{"formula": "elpasolite Cs2NaInCl6", "case": "-0.8% biaxial strain in the (001) plane", "xc": "optB88-vdW", "V/N [Å³ per atom]": 29.1}
{"formula": "B1 InAs", "xc": "GFN1-xTB (tight binding)", "V/N [Å³ per atom]": 19.5, "lab value": "InAs (F-43m): volume 27.79 Å³/atom (diffraction)"}
{"formula": "Ge3Si", "sg": "P63mc", "xc": "Tersoff (force field)", "V/N [Å³ per atom]": 21.9}
{"formula": "HfIr3Rh3As4", "sg": "Amm2", "case": "+1% biaxial strain in the (100) plane", "xc": "rev-vdW-DF2", "V/N [Å³ per atom]": 16.0}
{"formula": "HfTi2VSi4", "sg": "Pmmm", "xc": "PET-OMAD-S (machine-learned potential)", "V/N [Å³ per atom]": 14.6}
{"formula": "RuCoNi", "sg": "Cm", "case": "-1.2% biaxial strain in the (100) plane", "xc": "GGA-PBEsol", "V/N [Å³ per atom]": 11.3}
{"formula": "MoSTe", "sg": "P3m1", "case": "+0.8% biaxial strain in the (0001) plane", "xc": "PBE+D3(BJ)", "V/N [Å³ per atom]": 20.7}
{"formula": "ordered Sn0.5Ge0.5O2", "sg": "P-3m1", "case": "+2% biaxial strain in the (0001) plane", "xc": "LDA", "V/N [Å³ per atom]": 12.2}